First-principles data

With r²SCAN, we obtain for Cl2 P2 Pt1 Zr1 [P2/m] an atomic volume of 21 A^3/atom. With CHGNet 0.3.0 (machine-learned potential), we obtain for ordered Sn$_{0.25}$Si$_{0.75}$ [R3m] an atomic volume of 24 A^3/atom. Calculations on Bi4 Ge1 Te7 [P$\bar{3}$m1] with r²SCAN yield a hole conductivity effective mass (directional harmonic mean) of 0.084 m_0. With WC, we obtain for ordered Hf$_{0.5}$Zr$_{0.5}$O$_2$ [I4$_1$/a] (remark: doubtful: it includes the strain energy of another functional's geometry) a relative total energy (Pc phase taken as zero) of 15.77 meV/atom. Calculations on Ag1 Li2 Sn1 [F$\bar{4}$3m] with LDA yield a heat of formation of -0.4 eV per atom. With GGA-PBEsol, we obtain for Ag1 Co1 Nb1 Rh1 [Pmmm] (+3% equibiaxial strain in (001)) an atomic volume of 14 A^3/atom. Calculations on C54 TiSi$_2$ [Fddd] with GGA-PBE yield a lattice parameter a of 4.808 Å, a length of lattice vector b of 8.271 Å, a unit-cell edge length c of 8.559 Å, a mass density of 4.061 g/cm³, an average nearest-neighbor distance of 2.542 Å and a minimum first-shell distance around Ti of 2.557 Å. As measured, TiSi2 (Fddd) has a = 4.8, b = 8.27, c = 8.55 Å (quoted from Rosenkranz and Frommeyer, on the paper's own axes) and a density of 4 g/cm³ (300 K). With PET-OMAD-S (machine-learned potential), we obtain for Ge4 Pd1 Pt3 [Pm] a heat of formation of -0.5 eV per atom. With r²SCAN, we obtain for Al1 Ga1 Hf1 Mo1 O8 [Cm] (+2.4% equibiaxial strain in (010), other strain components zero) an average nearest-neighbor distance of 1.865 Å, a minimum first-shell distance around Mo of 1.763 Å and a longest Mo bond length in the first coordination shell of 2.235 Å. With LDA, we obtain for S2 Ti1 [P$\bar{3}$m1] (+3% equibiaxial strain in (0001), other strain components zero) an average v$_F$ of 2.818 10⁵ m/s, an elastic strain energy of 16.93 meV/atom and a mean in-plane stress σ$_∥$ (positive = tensile) of 4.989 GPa. With GGA-PBEsol, we obtain for Fe5 Ni1 [P$\bar{6}$m2] an atomic volume of 10 A^3/atom. Calculations on Ge6 Hf4 Pt7 [Im$\bar{3}$m] with GGA-PBE yield a mass density of 14.40 g/cm³, an average nearest-neighbor distance of 2.681 Å, a lattice parameter a of 8.340 Å and an average Pt-site bond length (first coordination sphere) of 2.614 Å. Calculations on As1 Mn1 [P6$_3$/mmc] with WC yield a calculated VBM–CBM gap of 0.0 eV. In the lab, it shows a band gap of 0 eV (metallic, no gap). With GGA-PBE, we obtain for cristobalite-type BPO$_4$ [I$\bar{4}$] (-1% [110] uniaxial strain) (remark: without LO-TO splitting) an ω$_{max}$(Γ) of 1088 1/cm. Calculations on ordered GaP$_{0.5}$As$_{0.5}$ [P$\bar{4}$m2] (at the lattice parameters of In$_2$PAs) with GGA-PBEsol (remark: without LO-TO splitting) yield an ω$_{max}$(Γ) of 250 1/cm. Calculations on calcite-type CoCO$_3$ (+3% [0001] uniaxial strain, lateral dimensions fixed) with r²SCAN yield a largest local magnetic moment (spin contribution) of 2.599 μB, an elastic strain energy of 4.054 meV/atom and a uniaxial tensile stress (negative in compression) of 4.580 GPa. With GGA-PBEsol, we obtain for Ge1 O8 Ti3 [C222] (at the lattice parameters of HfTi$_3$O$_8$) (remark: without LO-TO splitting) an ω$_{max}$(Γ) of 732 1/cm. With PET-OMat-S (machine-learned potential), we obtain for Ru2Ni2Cu3Al7 [P4mm] a polycrystalline shear modulus in the Voigt-Reuss-Hill approximation of 70.08 GPa, a Young's modulus (Voigt–Reuss–Hill average) of 181.5 GPa, an elastic constant C$_{11}$ of 205.4 GPa, an elastic constant C$_{12}$ of 119.6 GPa, an elastic constant C$_{13}$ of 115.9 GPa and an elastic constant C$_{33}$ of 215.1 GPa. Calculations on Ge1 Mg1 N2 [Ima2] with PET-OMat-S (machine-learned potential) yield a heat of formation of -0.3 eV per atom. Calculations on TlAg2PS4 [I-42m] with LAK (remark: doubtful: it includes the strain energy of another functional's geometry) yield a heat of formation of -0.4 eV per atom. With PET-OMAD-S (machine-learned potential), we obtain for Ca6 Cl6 P1 Sb1 [P4/mmm] a heat of formation of -2.0 eV per atom. Calculations on W4S7Te [P3m1] (-3% uniaxial strain along [11-20]) with PET-OMAD-S+D3(BJ) (machine-learned potential) yield an atomic volume of 17 A^3/atom. Calculations on Cu2 Mg1 S4 Si1 [Pmn2$_1$] with GGA-PBE yield a polycrystalline shear modulus in the Voigt-Reuss-Hill approximation of 29.02 GPa, a Young's modulus (Voigt–Reuss–Hill average) of 76.84 GPa, a Poisson's ratio ν$_H$ in the Hill approximation of 0.324, a v$_L$ (polycrystal) of 5.766 km/s and a polycrystalline shear wave velocity of 2.943 km/s. Calculations on ordered Cd$_{0.75}$Hg$_{0.25}$S [P3m1] with Stillinger-Weber (force field) (remark: without LO-TO splitting) yield an ω$_{max}$(Γ) of 379 1/cm. With r2SCAN+SOC, we obtain for O6 Pb1 Sr1 Ta2 [P4/mmm] (+1.5% equibiaxial strain in (110)) an electronic density of states near the Fermi level (within about 0.2 eV) of 0.412 states/eV per atom. With LDA, we obtain for O9 Pb3 Ti2 Zr1 [Pm] (remark: doubtful: it includes the strain energy of another functional's geometry) a heat of formation of -2.7 eV per atom. With PBEsol+D3(BJ), we obtain for ordered ZnIn$_{0.5}$Al$_{1.5}$O$_4$ [Cm] (remark: doubtful: it includes the strain energy of another functional's geometry) a heat of formation of -2.4 eV per atom. With GGA-PBEsol, we obtain for Hf3Zr3Ti2O16 [C2] (remark: doubtful: it includes the strain energy of another functional's geometry) a heat of formation of -3.5 eV per atom. With CHGNet 0.3.0 (machine-learned potential), we obtain for ordered CdS$_{0.5}$Se$_{0.5}$ [P$\bar{4}$m2] a bulk modulus B$_0$ of 48 GPa. Calculations on ordered TiGe$_{0.5}$Si$_{1.5}$ [P2/c] with rSCAN yield an electronic density of states near the Fermi level (within about 0.4 eV) of 0.345 states/eV per atom. Calculations on rhombohedral BiAlO$_3$ [R3c] with LAK yield a heat of formation of -2.3 eV per atom. With GGA-PBE, we obtain for Ga5 Ti1 V1 [Pmc2$_1$] an atomic volume of 16 A^3/atom.